Computed values

[r2SCAN meta-GGA] Mg4La2PtAg (Amm2), (010) surface, 11.0 Å film: surface energy γ = 1.0 J m-2
[DFT (PBEsol)] As₂Mg₂Sr(101̄1) surface (No. 164), 10.1 Å thick: ionization potential = 3.9 eV
[DFT (PBEsol)] Ag₃K₄LiSe₄ (No. 121): computed bandgap energy = 0.8 eV
[r2SCAN meta-GGA] Ag₄Cu (No. 12), neutral V_Ag, 30-atom simulation cell: density of electronic states g(E) within roughly 0.4 eV on either side of the Fermi level = 0.267 states/eV per atom
[r2SCAN meta-GGA] Co2NiAl (P4/mmm): density of electronic states g(E) within roughly 0.4 eV on either side of the Fermi level = 0.702 states/eV per atom, electron spin polarization in an energy window around EF = -60.82 %, largest single-site spin moment (m_max) = 1.681 Bohr magnetons
[r2SCAN meta-GGA] AsGe₂La₄ (No. 122), Ga_Ge, substituted fraction x = 1/8: unit-cell parameter a = 9.357 Å, unit-cell edge length c = 9.321 Å, mean dopant–neighbour distance over the 8 closest atoms = 3.252 Å, relative change in mean atomic volume = 0.259 %
[HSE06+D3(BJ)] NbS₂Se₂Sn (No. 164), Bi_Sn, substituted fraction x = 1/4: density of electronic states g(E) within roughly 0.4 eV on either side of the Fermi level = 0.309 states/eV per atom
[EAM (force field)] Pt8CuAg (P4/m): average volume per atom = 15 Å³ per atom
[r2SCAN+SOC] AlCu₃Y₂Zn₄ (No. 115), neutral Alᵢ, 40-atom simulation cell: density of electronic states g(E) within roughly 0.4 eV on either side of the Fermi level = 0.475 states/eV per atom
[DFT (PBEsol)] Ce₂F₄Se(101̄1) surface (No. 166), 10.5 Å thick: magnetic moment per atom = 0.3 μ_B/atom
[SevenNet-l3i5 (machine-learned potential)] AgCNO (No. 11), Br_C, substituted fraction x = 1/8 (remark: doubtful: it includes the strain energy of another functional's geometry): substitution energy = 4.4 eV
[r2SCAN+rVV10] Zn3Ta2O8 (C2/c): computed widest gap in the density of states around EF = 4.213 eV, computed energy gap between occupied and unoccupied states = 4.213 eV; vs experimental value: band gap 4.5 eV (powder, UV-Vis diffuse reflectance)